{"compound": "zinc telluride", "space_group": "P6_3mc", "system": "(10-10) surface plane, 11.1 Å slab", "method": "HSE06@PBE", "computed lowest direct bandgap [eV]": 2.125, "measured": "bulk ZnTe (F-43m): band gap 2.26 eV"}
{"compound": "In7AlSb8", "space_group": "Amm2", "system": "neutral Al self-interstitial, 32-atom simulation cell, with respect to the elemental phases", "method": "PBEsol", "remark": "doubtful", "ΔE_f [eV]": 1.67}
{"compound": "thorium nitride chloride", "space_group": "P4/nmm", "system": "(100) surface plane, 12.1 Å slab", "method": "HSE06", "electron affinity χ [eV]": 1.51}
{"compound": "Li3LaAs2", "space_group": "P-3m1", "method": "r2SCAN", "V/N [Å³ per atom]": 19.3}
{"compound": "LiYS2", "space_group": "I4_1/amd", "system": "(110) surface plane, 9.5 Å slab", "method": "r2SCAN+rVV10", "electron affinity χ [eV]": 2.93}
{"compound": "Pb3S2Br2", "system": "(001)-oriented slab, approximately 8 Å thick, indexed in the unit cell of the ordered structure", "method": "HSE06", "VBM depth below vacuum [eV]": 5.88}
{"compound": "Te2O2SeS", "space_group": "Pm", "method": "rev-vdW-DF2", "remark": "doubtful: it relaxed to a cell whose proportions differ from the given one's by over 8%", "mixing enthalpy with respect to P21/m TeOSe and P21/m TeOS [meV atom⁻¹]": 2.453}
{"compound": "CaAg3Ga2", "space_group": "P6/mmm", "system": "neutral Ga on the Ag site, 36-atom simulation cell, with respect to the elemental phases", "method": "HSE06", "remark": "doubtful: it includes the strain energy of another functional's geometry", "ΔE_f [eV]": 0.00}
{"compound": "LaSe2", "space_group": "C2/m", "system": "Sb substituting for Se (next to 4 La and 1 Se), 1 in 16", "method": "PBEsol", "remark": "doubtful: the cells may differ in a second way, such as a distortion that only some of them made, so their differences needn't come from the stated change", "ΔE_sub [eV]": 2.09}
{"compound": "Hf2Mo2C3", "space_group": "C2/m", "method": "PBEsol", "compression modulus [GPa]": 228}
{"compound": "Zr2AlN", "space_group": "R-3m", "system": "(11-20) surface plane, 8.0 Å slab", "method": "r2SCAN+rVV10", "surface energy γ [J m⁻²]": 2.13}
{"compound": "In4PSb3", "space_group": "R3m", "system": "neutral Sb interstitial, 32-atom cell", "method": "r2SCAN", "largest displacement magnitude among host-lattice atoms [angstrom]": 2.472}